DFT results

[HSE06] (11-20)-oriented rhombohedral Ga3Al2N3P2 surface (R3m), 6.8 Å thin film: theoretical lowest direct band-gap energy E_dir = 1.839 eV
[HSE06] (010)-oriented orthorhombic Cd2HgTe3 surface (Cmc2_1), 11.9 Å thin film: theoretical lowest direct band-gap energy E_dir = 1.638 eV
[HSE06] Mg3WO6 (P21/c), (010) surface, 10.6 Å film: theoretical lowest direct band-gap energy E_dir = 4.383 eV
[HSE06] (100)-oriented tetragonal LiBaBi surface (P4/nmm), 7.5 Å thin film: theoretical lowest direct band-gap energy E_dir = 1.238 eV
[r²SCAN+D3(BJ)-ATM] (010)-oriented monoclinic CaLa2ZrO6 surface (P2_1/c), 6.0 Å thin film: theoretical lowest direct band-gap energy E_dir = 3.760 eV
[HSE06] orthorhombic ordered In0.5Ga0.5As (Pmc2_1): theoretical lowest direct band-gap energy E_dir = 0.663 eV; vs lab value: In0.5Ga0.5As (alloy, F-43m): band gap = 0.81 eV
[HSEsol] Cs2Se, (010) film, about 10 Å thick, with Rb for the outermost Cs: theoretical lowest direct band-gap energy E_dir = 2.630 eV
[HISS] hexagonal ZnTiO3: theoretical lowest direct band-gap energy E_dir = 5.658 eV; vs lab value: band gap = 3.1 eV
[HISS] (11-20)-oriented trigonal InAl2PSb2 surface (P3m1), 6.4 Å thin film: theoretical lowest direct band-gap energy E_dir = 0.988 eV
[HSE06] (110)-oriented tetragonal BaCuAs surface (I4_1md), 9.4 Å thin film: theoretical lowest direct band-gap energy E_dir = 1.077 eV
[HSE12] (110)-oriented monoclinic SrBiBS4 surface (C2/m), 11.2 Å thin film: theoretical lowest direct band-gap energy E_dir = 3.175 eV
[GGA-PBEsol] (100)-oriented orthorhombic MgZrN2 surface (Pnma), 9.6 Å thin film: theoretical lowest direct band-gap energy E_dir = 1.893 eV
[HSE12] hexagonal ZrSe2 (P6_3mc), 2D sheet, 1-layer: theoretical lowest direct band-gap energy E_dir = 2.184 eV, reciprocal of the direction-averaged inverse hole effective mass = 0.199 m_e; vs lab value: bulk ZrSe2 (P-3m1): smallest direct gap = 1.61 eV
[HSEsol] (001)-oriented tetragonal ZnAs2 surface (P4_32_12), 9.7 Å thin film: theoretical lowest direct band-gap energy E_dir = 2.121 eV; vs lab value: bulk ZnAs2 (monoclinic, P21/c): band gap = 1.05 eV (exciton optical spectroscopy)
[HSE06] (11-20)-oriented rhombohedral Pb2CdSnTe4 surface (R3m), 11.2 Å thin film: theoretical lowest direct band-gap energy E_dir = 1.092 eV
[WC] (11-20)-oriented rhombohedral Ga5PAs3Sb surface (R3m), 8.1 Å thin film: theoretical lowest direct band-gap energy E_dir = 1.334 eV